| Compound | Space group | experimental value | Theory | E_form [eV/atom] |
|---|---|---|---|---|
| Mn3Cr2Si3O12 | Ia-3d | - | r2SCAN+U | -2.63 |
| CuGaGeTe4 | I-4, No. 82 | - | r2SCAN+rVV10 | -0.21 |
| Ce3MnGaS7 | P63, No. 173 | - | r2SCAN | -1.90 |
| β-PbO2 | P42/mnm | formation enthalpy -277.4 kJ/mol (tetragonal, 298 K) | r2SCAN | -0.96 |
| farringtonite-type Co3(PO4)2 | - | - | r2SCAN+U | -2.04 |
| Pt2Al3 | P-3m1, No. 164 | formation enthalpy -475 kJ/mol (quoted from the de Boer and Pretorius compilations) | r2SCAN | -1.08 |
| Ge(PO4)F | Pnma, No. 62 | - | r2SCAN | -2.22 |
| Cu3NbO4 | I-42m, No. 121 | - | r2SCAN | -1.35 |
| Sr7H12Br2 | P-6, No. 174 | - | r2SCAN | -0.94 |
| Ca4Bi6O13 | Amm2 | - | r2SCAN | -1.99 |
| Li2CuP2O7 | C2/c, No. 15 | - | r2SCAN | -2.23 |
| Ag2GaBO4 | I-4, No. 82 | - | r2SCAN | -1.48 |
| CuMoO3F2 | P21/m, No. 11 | - | r2SCAN | -1.99 |
| SrMnF5 | C2/c, No. 15 | - | r2SCAN+U | -3.42 |
| MgRuO4 | Pnc2, No. 30 | - | r2SCAN | -1.57 |
| Rb2Hg3Te4 | Pbcn, No. 60 | - | r2SCAN+rVV10 | -0.60 |